PBEsol gives D022 TiAl3 a lattice parameter along the a axis of 3.813 Å and a unit-cell edge length c of 8.566 Å. In experiments on it, a = 3.85 Å (tI8).
r2SCAN gives Sb_S (site 1 of 2) in CsCoS2 in Immm, #71 (1 in 16) a lattice parameter along the a axis of 5.400 Å, a unit-cell parameter b of 7.204 Å, a unit-cell edge length c of 12.17 Å, an average distance from the dopant site to its 2 nearest neighbors of 2.438 Å and a volume change per atom of 0.398 %.
r2SCAN predicts that Cu2HfP2 in P-3m1, #164 has a lattice parameter along the a axis of 3.783 Å and a unit-cell edge length c of 6.131 Å. When it is measured, a = 3.799, c = 6.16 Å (powder).
r2SCAN gives Pb substituting for Ti in K2TiFeO6 in P4mm (1 in 4) a lattice parameter along the a axis of 3.625 Å, a unit-cell edge length c of 10.76 Å, an average distance from the dopant site to its 5 nearest neighbors of 2.103 Å and a volume change per atom of 2.473 %.
r2SCAN+rVV10 predicts that Pb4S3Te in Cm, #8 has a lattice parameter along the a axis of 8.787 Å, a unit-cell parameter b of 8.636 Å and a unit-cell edge length c of 7.460 Å.
r2SCAN predicts that C_Ge (site 2 of 2) in SnGe2Si5 in Pmm2, #25 (1 in 8) has a lattice parameter along the a axis of 3.921 Å, a unit-cell parameter b of 3.936 Å, a unit-cell edge length c of 11.14 Å, an average distance from the dopant site to its 4 nearest neighbors of 2.035 Å and a volume change per atom of -3.986 %.
r2SCAN predicts that Pt_Si in pyrite-type SiN2 (1 in 8) has a lattice parameter along the a axis of 4.501 Å, an average distance from the dopant site to its 6 nearest neighbors of 2.021 Å and a volume change per atom of 4.103 %.
r2SCAN predicts that Ge_Bi in YSc2CBi in P2/m, #10 (1 in 6) has a lattice parameter along the a axis of 4.575 Å, a unit-cell parameter b of 4.565 Å, a unit-cell edge length c of 4.890 Å, an average distance from the dopant site to its 12 nearest neighbors of 3.235 Å and a volume change per atom of -1.291 %.
r2SCAN gives Sb_Mn in θ-MnN in I4/mmm, #139 (1 in 16) a lattice parameter along the a axis of 3.020 Å, a unit-cell edge length c of 4.207 Å, an average distance from the dopant site to its 6 nearest neighbors of 2.101 Å and a volume change per atom of 4.274 %.
PBEsol predicts that Sb4P3Se in Pm, #6 has a lattice parameter along the a axis of 7.001 Å, a unit-cell parameter b of 3.824 Å, a unit-cell edge length c of 7.206 Å, a volumetric mass density of 5.908 g cm⁻³, an average nearest-neighbor distance ⟨d_NN⟩ of 2.670 Å and an average distance between Sb and its 6 nearest neighbours of 2.864 Å.
r2SCAN predicts that Pd5Ag4Zn in P4/mmm, #123 has a lattice parameter along the a axis of 2.879 Å and a unit-cell edge length c of 18.84 Å.
r2SCAN gives Li_Al in Co2AlSi2 in P-3m1, #164 (1 in 6) a lattice parameter along the a axis of 3.884 Å, a unit-cell edge length c of 4.583 Å, an average distance from the dopant site to its 6 nearest neighbors of 2.361 Å and a volume change per atom of -0.511 %.
HSE06+D3 predicts that γ-H4NI has a lattice parameter along the a axis of 6.124 Å, a unit-cell edge length c of 4.415 Å, a volumetric mass density of 2.907 g cm⁻³, an average nearest-neighbor distance ⟨d_NN⟩ of 1.293 Å and a mean interlayer spacing ⟨d⟩ of 4.415 Å. In experiments on H4NI (P4/nmm), a = 4.315 Å (tetragonal CsCl type, below -42 C). In experiments on H4NI (phase not stated), the density is 2.514 g/cm³ (298 K, cubic).
PBEsol predicts that Ga8P3As3Sb2 in Amm2, #38 has a lattice parameter along the a axis of 4.026 Å, a unit-cell parameter b of 8.056 Å and a unit-cell edge length c of 22.67 Å.
r2SCAN gives Hf3Zr3Ti2N8 in Cm a lattice parameter along the a axis of 10.54 Å, a unit-cell parameter b of 3.172 Å and a unit-cell edge length c of 11.00 Å.
r2SCAN predicts that Sc3Ag4Ge2 in P31m, #157 has a lattice parameter along the a axis of 6.987 Å and a unit-cell edge length c of 3.992 Å.
r2SCAN predicts that Ta substituting for Y (14-fold site) in Y6NiIn2 in P-62m (1 in 18) has a lattice parameter along the a axis of 8.669 Å, a unit-cell edge length c of 3.759 Å, an average distance from the dopant site to its 2 nearest neighbors of 2.420 Å and a volume change per atom of -1.922 %.
HSE06+D3 gives LaH2Cl in R-3m, #166 a lattice parameter along the a axis of 3.985 Å, a unit-cell edge length c of 30.32 Å, a volumetric mass density of 4.216 g cm⁻³, an average nearest-neighbor distance ⟨d_NN⟩ of 2.472 Å and a mean interlayer spacing ⟨d⟩ of 10.11 Å.
r2SCAN predicts that Si_Al (5-fold site) in La2Ag2Al3 in C2/m, #12 (1 in 12) has a lattice parameter along the a axis of 10.99 Å, a unit-cell parameter b of 4.592 Å, a unit-cell edge length c of 6.842 Å, an average distance from the dopant site to its 5 nearest neighbors of 2.714 Å and a volume change per atom of -0.450 %.
r2SCAN predicts that Lu5Ga3O in Fmmm has a lattice parameter along the a axis of 10.56 Å, a unit-cell parameter b of 10.56 Å and a unit-cell edge length c of 13.72 Å.
HSE06 gives Cl_N in pyrite-type GeN2 (6.25% Cl) a lattice parameter along the a axis of 4.759 Å, a mean distance between the dopant and the closest atom of 2.160 Å and a volume change per atom of 6.752 %.
PBEsol predicts that Ge_Ga in Mn2IrGa in P4/mmm, #123 (1 in 8) (remark: not the ground state) has a lattice parameter along the a axis of 3.664 Å, a unit-cell edge length c of 3.824 Å, an average distance from the dopant site to its 12 nearest neighbors of 2.627 Å and a volume change per atom of 0.098 %.
r2SCAN+D3(BJ) gives I_Se (site 2 of 4) in InGa3Se4 in Pmm2, #25 (1 in 16) a lattice parameter along the a axis of 3.848 Å, a unit-cell parameter b of 16.42 Å, a unit-cell edge length c of 6.662 Å, an average distance from the dopant site to its 3 nearest neighbors of 2.903 Å and a volume change per atom of 1.646 %.
r2SCAN gives Y2CuAs2 in P6_3/mmc, #194 a lattice parameter along the a axis of 4.105 Å, a unit-cell edge length c of 14.37 Å, a volumetric mass density of 6.194 g cm⁻³, an average nearest-neighbor distance ⟨d_NN⟩ of 2.660 Å and a minimum atomic pair distance r_min of 2.370 Å.
r2SCAN+rVV10 predicts that W2OF8 in C2/m, #12 has a lattice parameter along the a axis of 5.881 Å, a unit-cell parameter b of 8.685 Å and a unit-cell edge length c of 6.520 Å.
r2SCAN gives Ga_Zn (site 2 of 4) in Cd3HgZn4Te8 in R3m, #160 (1 in 12) a lattice parameter along the a axis of 4.491 Å, a unit-cell edge length c of 88.30 Å, an average distance from the dopant site to its 4 nearest neighbors of 2.802 Å and a volume change per atom of 0.841 %.
PBEsol predicts that Fe3B2 in Immm, #71 has a lattice parameter along the a axis of 2.920 Å, a unit-cell parameter b of 4.491 Å, a unit-cell edge length c of 6.511 Å, a volumetric mass density of 7.358 g cm⁻³, an average nearest-neighbor distance ⟨d_NN⟩ of 1.950 Å and an average distance between Fe and its 4 nearest neighbours of 2.094 Å.
r2SCAN predicts that N_O (site 4 of 4) in YScTa2O8 in C2, #5 (1 in 16) has a lattice parameter along the a axis of 6.925 Å, a unit-cell parameter b of 10.81 Å, a unit-cell edge length c of 5.016 Å, a mean distance between the dopant and the closest atom of 1.950 Å and a volume change per atom of 0.944 %.
r2SCAN predicts that Na_Sr (5-fold site) in Sr2HgP2 in Cmc2_1, #36 (12.5% Na) has a lattice parameter along the a axis of 4.290 Å, a unit-cell parameter b of 16.78 Å, a unit-cell edge length c of 7.492 Å, an average distance from the dopant site to its 5 nearest neighbors of 3.150 Å and a volume change per atom of -0.191 %.
r2SCAN gives MgSc2In in P4/mmm a lattice parameter along the a axis of 4.587 Å and a unit-cell edge length c of 4.267 Å.
r2SCAN gives Pb substituting for Mg in BaMg2Ge2 in I4/mmm (1 in 10) a lattice parameter along the a axis of 4.671 Å, a unit-cell edge length c of 11.57 Å, an average distance from the dopant site to its 4 nearest neighbors of 2.960 Å and a volume change per atom of 2.094 %.
r2SCAN gives Ir_Ru in V2MoRu in P4/mmm, #123 (1 in 8) a lattice parameter along the a axis of 4.278 Å, a unit-cell edge length c of 3.013 Å, an average distance from the dopant site to its 8 nearest neighbors of 2.637 Å and a volume change per atom of 0.106 %.